DFT results

Al2Ga2In3P7 (#160) / r2SCAN meta-GGA (remark: without LO-TO splitting) / highest phonon wavenumber at q = 0 (without LO–TO splitting): 460 1/cm
HfSb2 (#140) / r2SCAN meta-GGA / unit-cell edge length a: 6.812 Å / unit-cell edge length c: 6.177 Å / mass per unit volume: 9.780 g/cm3 / mean distance to the closest neighbouring atom: 2.904 Å
BiInNa2Te4 (#10) / MS1 / formation energy per atom: -0.55 eV atom⁻¹
AsNa6PS8 (#6) / GGA-PBEsol / formation energy per atom: -0.79 eV atom⁻¹
ordered Pb2CdS1.5Se1.5 (#12), +0.75% strain applied along the [010] axis / GGA-PBEsol / total energy per atom referenced to zero strain: 0.293 meV per atom / longitudinal stress in uniaxial tension (+) or compression (−): 0.501 GPa
La2O6PbSn (#146) / r2SCAN meta-GGA / softest optical mode frequency at q = 0 (negative if unstable): 85.16 1/cm / ε∞ (isotropic average): 4.736 / long-wavelength index of refraction (isotropic average): 2.176 / signed birefringence (nε − nω): -0.057
Sc3Pd2Cu (P4/mmm) / HSE06 hybrid DFT / formation energy per atom: -0.79 eV atom⁻¹
Y3CuGa2Al3 (P-62m) / MS0 / cell volume per atom: 19.8 Å³ per atom
Au2BaSn2 (#139), strained +1.5% in shear between [110] and [001] / GGA-PBEsol / softest optical mode frequency at q = 0 (negative if unstable): 44.88 1/cm
TiCu2Al (Fm-3m), +2% biaxial strain in the (110) plane / PET-OMAD-S (machine-learned potential) / total energy per atom referenced to zero strain: 7.787 meV per atom / average in-plane stress (σxx + σyy)/2 (tensile > 0): 4.539 GPa
Pb4CdSTe4 (R-3m), at 2 GPa / r2SCAN meta-GGA / volumetric change: -3.832 %
InIrMgZr (#216), +1.5% strain applied along the [110] axis / r2SCAN meta-GGA / mass per unit volume: 9.723 g/cm3 / mean distance to the closest neighbouring atom: 2.848 Å / minimum distance from Ir to its nearest neighbors: 2.846 Å / maximum distance from Ir to its first-shell neighbors: 2.879 Å / average transverse strain: -0.465 %
MgPt3O6 (Cmmm) / BEEF-vdW (remark: doubtful: it includes the strain energy of another functional's geometry) / formation energy per atom: -0.99 eV atom⁻¹
ordered AlP0.5Sb0.5 (#160), at p = 4 GPa / PET-MAD-S 1.6 (machine-learned potential) / cell volume per atom: 23.4 Å³ per atom
BeHg3S3Te (#160) / HSE12 (remark: without LO-TO splitting) / highest phonon wavenumber at q = 0 (without LO–TO splitting): 500 1/cm
Ag2O4SiZn (#7), -1% strain applied along the [001] axis / r2SCAN meta-GGA / cell volume per atom: 13.0 Å³ per atom [measured: unstrained Ag2O4SiZn (Pc): volume = 12.98 Å³/atom (diffraction)]
Al5In2Sb7 (#119) / HSE06 hybrid DFT / calculated min. direct gap: 1.576 eV
LiNbO3-type MgO3Ti / r2SCAN+D3(BJ) (remark: without LO-TO splitting) / highest phonon wavenumber at q = 0 (without LO–TO splitting): 804 1/cm [measured: MgO3Ti (R-3): highest zone-centre phonon = 714 cm⁻¹ (powder, 293 K, Raman spectroscopy)]
ordered PbS0.25Se0.25Te0.5 (#160) / BLYP (remark: doubtful) / conduction-band effective mass: 0.16 m₀
ordered Mg0.5Zn0.5GeAs2 (#82) / GW (G0W0@r2SCAN) / calculated min. direct gap: 1.270 eV
ordered Cs0.2K0.8H (#12), -0.5% isotropic strain within the (001) plane / r2SCAN meta-GGA / cell volume per atom: 24.4 Å³ per atom
Ag7Ni (#225) / OFR2 / formation energy per atom: 0.10 eV atom⁻¹
Cl3F (Cmc21), at 4 GPa / PBEsol+D3 (remark: without LO-TO splitting) / highest phonon wavenumber at q = 0 (without LO–TO splitting): 470 1/cm
Al6AuCa (#123) / GGA-PBEsol / formation energy per atom: -0.28 eV atom⁻¹
AuGaZn2 (#123) / HISS / calculated energy band gap: 0.00 eV
NiAuAl2 (P3m1) / SevenNet-l3i5 (machine-learned potential) / formation energy per atom: -0.15 eV atom⁻¹
CoMn2Sn (#216) / SCAN (remark: doubtful: the run may have ended in a false, metastable or unconverged electronic or spin state) / magnetic moment: 2.25 μ_B/atom [measured: saturation moment per atom = 0.745 μB (polycrystal, 5 K, SQUID)]
Ag2SrZn2Zr (#164) / DFT-LDA / density of states within about 0.2 eV of the Fermi energy: 0.647 states/eV per atom
CuGaSTe (I212121) / r2SCAN meta-GGA / formation energy per atom: -0.47 eV atom⁻¹
Rb3Al2GaBi3H3 (R3), +1% uniaxial strain along [1-100] / GGA-PBEsol (remark: without LO-TO splitting) / highest phonon wavenumber at q = 0 (without LO–TO splitting): 1553 1/cm
H6LiNa2Rh (#164), -1.6% isotropic strain within the (0001) plane / AM05 / softest optical mode frequency at q = 0 (negative if unstable): 135.9 1/cm
Ba2Sr2Cd4Si3Ge (I4mm) / r2SCAN meta-GGA / softest optical mode frequency at q = 0 (negative if unstable): 65.37 1/cm